Simulation summary

linear response in r2SCAN gives MgZr4C3 in R-3m, No. 166 an electron-phonon coupling λ of 0.21.
r2SCAN+DMFT at 600 K with a fixed double counting, paramagnetic, with an assumed rate for phonons gives NdFe4Co in P-6m2 a resistivity at 600 K by DMFT of 88 μΩ cm and a paramagnet's Seebeck coefficient at 600 K by DMFT of 1 μV/K.
r2SCAN gives hexagonal CuFeO2 a net magnetic moment of 0.00 μB/atom. As measured, CuFeO2 (delafossite, rhombohedral, R-3m) has a saturation moment per atom of 1.25 μB (powder, in a saturating field, 8 K, pulsed-field magnetization).
r2SCAN+rVV10 predicts that Rb2S3 in Cmc21, No. 36 has a formation energy of -0.98 eV/atom.
r2SCAN predicts that Ti3CN2 in P-3m1, No. 164 has a net magnetic moment of 0.00 μB/atom.
r2SCAN, quasi-harmonic to first order gives Ca2Ir2Si2B in C2/m, No. 12 a mean linear thermal expansion at 300 K by r2SCAN of 9.0 10⁻⁶/K, a mean linear thermal expansion from 300 to 1000 K by r2SCAN of 9.67 10⁻⁶/K, a mean Grüneisen parameter at 300 K by r2SCAN of 1.32 and a thermal pressure coefficient at 300 K by r2SCAN of 2.65 MPa/K.
r2SCAN gives chalcopyrite CuAlSe2 (temperature: 600, carriers: holes, doping: 19) a longitudinal modulus, as AMSET was given it of 114 GPa.
r2SCAN+rVV10 predicts that the (001) surface of TaNbSe in P4/nmm has a surface energy of 0.29 J/m2.
r2SCAN gives the (31-2) surface of Mo3Al8 in C2/m, No. 12 a work function of 4.55 eV.
r2SCAN gives the (100) surface of Zr2Zn in I4/mmm, No. 139 a work function of 3.58 eV.
r2SCAN gives Co2Pt3 in I4/mmm a shear modulus of 99 GPa and a Young's modulus of 260 GPa.
Boltzmann equation in PET-OMat, on a structure that the potential relaxed and DFT didn't predicts that ZrTiInN in P-3m1, No. 164 (temperature: 300) (remark: without scattering by electrons or spins; metallic, and in good metals electrons carry most of the heat; the lattice part leaves out scattering by electrons, so may be too high) has a mean lattice thermal conductivity at 300 K by the Boltzmann equation in a learned potential of 11.50 W/(m K), a lattice thermal conductivity in its best direction at 300 K by the Boltzmann equation in a learned potential of 14.81 W/(m K), a lattice thermal conductivity in its worst direction at 300 K by the Boltzmann equation in a learned potential of 4.87 W/(m K), a ratio of the best direction's lattice thermal conductivity to the worst's at 300 K by the Boltzmann equation in a learned potential of 3.04, a mean lattice thermal conductivity with one isotope of each element at 300 K by the Boltzmann equation in a learned potential of 12.22 W/(m K) and a lattice thermal conductivity along a at 300 K by the Boltzmann equation in a learned potential of 14.81 W/(m K).
HSEsol gives Mg3CdTe4 in P-43m, No. 215 a static dielectric constant of 7.8.
r2SCAN predicts that La2CdO4 in Fd-3m has a shear modulus of 37 GPa and a Young's modulus of 100 GPa.
r2SCAN gives the (110) surface of Pd13Te3 in Fd-3m, No. 227 a surface energy of 1.05 J/m2.
Boltzmann equation in r2SCAN predicts that Mg2Si2As3P in C2, No. 5 has a share of the lattice thermal conductivity that is tunnelling between modes in r2SCAN at 300 K of 0.33 %, a ratio of the best direction's lattice thermal conductivity to the worst's at 300 K by the Boltzmann equation in r2SCAN of 1.08, a lattice thermal conductivity in its worst direction at 300 K by the Boltzmann equation in r2SCAN of 17.02 W/(m K), a mean width of the phonons, as a share of their frequency, in r2SCAN at 300 K of 0.6 % and a mean lattice thermal conductivity at 300 K by the Boltzmann equation in r2SCAN of 17.66 W/(m K).